Volume: theory against experiment

K3Ir2O6 (R-3): lab: 16.19 Å³/atom (290 K, diffraction) | calculated: r²SCAN 16.26 Å³/atom
C4H14Br2N2NiO6 (P21/c): lab: 9.97 Å³/atom (293 K, diffraction) | calculated: r2SCAN+U+rVV10 9.61 Å³/atom
NaPt3O4 (Pm-3n): lab: 11.51 Å³/atom (diffraction) | calculated: r2SCAN+rVV10 11.47 Å³/atom; GGA-PBE 11.92 Å³/atom; r²SCAN 11.58 Å³/atom
C12H10Br4Hg2N4 (P-1): lab: 13.71 Å³/atom (100 K, diffraction) | calculated: r2SCAN+rVV10 13.57 Å³/atom
C12H12Br2Cl2CuN2 (P-1): lab: 12.40 Å³/atom (111 K, diffraction) | calculated: HSE06+D3 12.32 Å³/atom; PET-OMat-S+D3(BJ) (machine-learned potential) 12.01 Å³/atom; rVV10 11.9 Å³/atom; r2SCAN+rVV10 11.8 Å³/atom; r2SCAN+D3(BJ) 11.91 Å³/atom; HSE06+D3(BJ) 12.02 Å³/atom
SmPS4 (I41/acd): lab: 23.26 Å³/atom (diffraction) | calculated: r²SCAN 23.7 Å³/atom
2H-Au: lab: 17.77 Å³/atom (diffraction) | calculated: TM 17.14 Å³/atom; HISS 17.52 Å³/atom; HSE 17.57 Å³/atom; r²SCAN 17.6 Å³/atom; r2SCAN+D3(BJ) 17.25 Å³/atom; BEEF-vdW 18.69 Å³/atom; PBE+D4 17.35 Å³/atom; DFT-LDA 16.86 Å³/atom
Hg3ZrS2Cl6 (P21/c): lab: 26.16 Å³/atom (diffraction) | calculated: r2SCAN+rVV10 25.9 Å³/atom; HSE06+D3 25.59 Å³/atom